Simulation summary

With r2SCAN, we obtain for hexagonal ruthenium boride (Ru₂B₃) (space group P6₃/mmc, #194) a volume per atom of 9.4 A^3/atom. When it is measured, the volume is 9.36 Å³/atom (diffraction).

Calculations on trigonal aluminum indium arsenide (Al₅InAs₆) (space group P-31m, #162) with LDA yield a volume per atom of 18.6 A^3/atom.

Calculations on monoclinic Gd₂Si₂O₇ (space group C2/m, #12) ((100) in-plane biaxial strain of +0.75%) with HSE06 yield a volume per atom of 13.6 A^3/atom. In experiments on unstrained Gd2Si2O7 (P-1), the volume is 12.29 Å³/atom (diffraction).

With r2SCAN, we obtain for Hf4RhZn (space group P4/mmm) (+2% biaxial strain in the (001) plane) a volume per atom of 19.4 A^3/atom.

Calculations on In3GaAs4 (space group P-4m2) (+1.5% biaxial strain in the (110) plane) with PBEsol yield a volume per atom of 27.1 A^3/atom.

Calculations on Ca2Pd3Cu (space group R-3m) with MACE-MPA-0 (machine-learned potential) yield a volume per atom of 18.8 A^3/atom.

With r2SCAN+SOC, we obtain for Nb2Ag (space group C2/m) a volume per atom of 17.6 A^3/atom.

With HSE06, we obtain for tetragonal scandium aluminum nitride (Sc₂AlN₃) (space group I4/mmm, #139) ((001) in-plane biaxial strain of -1%) a volume per atom of 10.3 A^3/atom.

With r2SCAN, we obtain for cubic intermetallic AuZn₃ (space group Pm-3m, #221) a volume per atom of 14.8 A^3/atom. In the lab, AuZn3 (Pm-3n) shows a volume of 15.43 Å³/atom (diffraction).

Calculations on Zr3C2As (space group P63/mmc) with PET-OMat-S (machine-learned potential) yield a volume per atom of 15.3 A^3/atom.

Calculations on rhombohedral titanium niobium carbide (TiNbC₂) (space group R3m, #160) with HSE12s+SOC yield a volume per atom of 10.7 A^3/atom.

With PET-OMat-S (machine-learned potential), we obtain for rhombohedral intermetallic SrCaRh₃Mg (space group R3m, #160) a volume per atom of 19.8 A^3/atom.

Calculations on trigonal TiSi₃C₄ (space group P3m1, #156) with MS-B86bl yield a volume per atom of 11.2 A^3/atom.

Calculations on orthorhombic K₃H₂F (space group Immm, #71) (at 1.5 GPa) with PBEsol yield a volume per atom of 19.3 A^3/atom.

With HISS+SOC, we obtain for tetragonal ordered Hf₀.₅Ti₀.₅Mo (space group P4/mmm, #123) (remark: doubtful: it relaxed to a cell whose proportions differ from the given one's by over 8%) a volume per atom of 17.6 A^3/atom.

With PBEsol, we obtain for orthorhombic ordered Al₀.₂₅Ga₀.₇₅N (space group Pmm2, #25) a volume per atom of 11.1 A^3/atom.